Calculated properties

Compound, Space group, Case, Theory, Remark, Calculated energy band gap [eV], experiment
FeCu2In4, "I4/mmm, no. 139", -, HSE06, not the ground state, 0.0, -
VP2, "C2/m, no. 12", uniaxial strain ∥ [001]: -1.6%, r2SCAN+D3(BJ), -, 0.0, -
Cs2Rb6TeSe3, "Fmm2, no. 42", -, HSE06, -, 2.5, -
BaBi, P-62m, -, r2SCAN, doubtful: the gap is so narrow that the bands may be crossed or inverted, 0.1, -
KRb3Sr4Bi4, "I4mm, no. 107", -, r2SCAN, -, 1.1, -
Mg2Cd5S7, "R3m, no. 160", -, HSE06, -, 2.5, -
Mg2PN3, Cmc21, +2% biaxial strain in the (100) plane, HSE06, -, 4.9, "unstrained Mg2PN3 (Cmc21): band gap = 5.3 eV (powder, N K-edge X-ray emission and absorption spectroscopy)"
BaSrPBr, "R3m, no. 160", -, HSE06, -, 2.4, -
Zr4RuCu, Cmmm, +1% biaxial strain in the (100) plane, HSE06, -, 0.0, -
K2Li2SrP2, "R-3m, no. 166", -, HSE06, -, 0.0, -
MgHgZnS3, "Imm2, no. 44", -, HISS+SOC, -, 2.7, -
Ba2AgCuTe2F2, "P-4m2, no. 115", at a pressure of 2 GPa, LDA, -, 1.1, -
SrCuAgGeS3Se, P1, -, HSE06, doubtful: this method may have relaxed the cell to another structure than the given one, 1.8, -
sudovikovite (PtSe2), -, uniaxial strain ∥ [11-20]: +0.5%, HSE12s+SOC, -, 0.0, "PtSe2 (1T, P-3m1): band gap = 0.62 eV (film, bilayer, scanning tunneling spectroscopy)"
Zn2CdSe3, Cmc21, -, DD-r2SCANH, -, 2.5, -
Ta2Li, "P2_1/m, no. 11", in the unit cell of Ta2Cu, r2SCAN, -, 0.0, -